Computed values

| crystal | symmetry | system | method | result | experiment |
|---|---|---|---|---|---|
| (111)-oriented tetragonal Ti3V2Re4Pd surface | P4/mmm | - | r2SCAN | γ_surf 3.15 J/m2 | - |
| tetragonal K3VO4 (potassium orthovanadate) | I-42m | - | r2SCAN | net spin moment 0.00 Bohr magnetons per atom | - |
| cubic Mo2CoGa3 | P4_132 | - | r2SCAN | shear modulus G 105 GPa; Young's modulus 268 GPa | - |
| orthorhombic V2W | Cmme | - | r2SCAN | mass density 11.15 g/cc; energy relative to competing phases 39 meV per atom; cohesive energy (E_coh) 5.79 eV/atom; electronic density of states at the Fermi level N(E_F) 1.02 per eV per atom | - |
| Ni2In3 | P-3m1 | (02-21) surface, no spin | r2SCAN | work function φ 4.28 eV | - |
| BiF3 | Pnma | - | r2SCAN | net spin moment 0.00 Bohr magnetons per atom | - |
| (100)-oriented tetragonal HfZr2Ni2 surface | P4/mbm | NM calculation | r2SCAN | γ_surf 1.99 J/m2 | - |
| (111)-oriented tetragonal NiPt6Al surface | P4/mmm | - | r2SCAN | work function φ 5.06 eV | - |
| ZrVZn4 | P63mc | - | r2SCAN | mass density 7.32 g/cc; energy relative to competing phases -22 meV per atom; cohesive energy (E_coh) 2.98 eV/atom; electronic density of states at the Fermi level N(E_F) 0.34 per eV per atom | - |
| orthorhombic Ag5Ir3Te6 | Cmcm | - | r2SCAN | mass density 10.03 g/cc; cohesive energy (E_coh) 3.51 eV/atom; electronic density of states at the Fermi level N(E_F) 0.332 per eV per atom | - |
| monoclinic Zn2Be8Se7S3 | P2 | - | r2SCAN+rVV10 | V/N 17.1 Å3/atom | - |
| monoclinic Rb2LaSb4O12F | C2/m | - | r2SCAN+rVV10 | energy relative to competing phases 47 meV per atom | - |
| stannite Cu2CdSnTe4 | - | - | r2SCAN+rVV10 | V/N 29.8 Å3/atom | - |
| cubic GeO2 (germania) | I-43m | - | HSE06 | V/N 20.6 Å3/atom | GeO2 (P42/mnm): volume 9.22 Å³/atom (diffraction) |
| ZnIn10Al8SiP20 | P1 | - | r2SCAN+rVV10 | V/N 22.6 Å3/atom | - |
| (100)-oriented tetragonal NiPb2Bi2 surface | P4bm | NM calculation | r2SCAN | work function φ 3.92 eV | - |
| chalcopyrite lithium indium telluride | I-42d | - | r2SCAN+rVV10 | mass density 4.79 g/cc; energy relative to competing phases -31 meV per atom; cohesive energy (E_coh) 3.07 eV/atom | density 4.87 g/cm³ (tetragonal) |
| CuNb4Se8 | C2/m | - | r2SCAN+rVV10 | net spin moment 0.00 Bohr magnetons per atom | - |
| monoclinic Cd2Si2As3P | C2 | - | B3LYP | E_form -0.21 eV/atom | - |
| silica sodalite (SiO2) | Im-3m | (111)-oriented surface | r2SCAN | γ_surf 1.08 J/m2 | SiO2 (amorphous, fused silica): mean surface energy 0.3 J/m² (approximate, solid-vapour) |
| SrGa2Te4 | Cccm | - | r2SCAN+rVV10 | bulk modulus B_0 28 GPa | - |
| (110)-oriented orthorhombic Zn3SbTe2 surface | Cmc2_1 | - | r2SCAN | γ_surf 0.32 J/m2 | - |
| trigonal KFe12Sn6 | P-31m | - | r2SCAN | largest atomic magnetic moment 2.73 μ_B; spontaneous magnetization 1.05 T; magnitude of the spin polarization at the Fermi level 41 %; E(lowest non-FM order) − E(FM) 15 meV per magnetic atom | - |
| monoclinic Li17MnTiTa17O36 | Cm | - | HSEsol | E_form -2.54 eV/atom | - |